CrS (P63/mmc): theory against experiment

Density
- calculated, DFT-PBEsol: 5.246 g/cm³
- calculated, DFT-r2SCAN: 4.37 g/cm³
- expt.: 4.85 g/cm³ (hexagonal)

Volume
- calculated, DFT-PBEsol: 13.3 Å³/atom
- calculated, DFT (LDA): 12.21 Å³/atom
- calculated, BEEF-vdW: 14.77 Å³/atom
- calculated, DFT-r2SCAN: 15.96 Å³/atom
- calculated, revTPSS: 14.04 Å³/atom
- expt.: 14.81 Å³/atom (diffraction)

Lattice constant a
- calculated, DFT-PBEsol: 3.294 Å
- expt.: 3.448 Å (diffraction)
- expt.: 3.455 Å (NiAs type)
- expt.: 3.469 Å (polycrystal, 295 K, X-ray powder diffraction)
- expt.: 3.46 Å (NiAs type)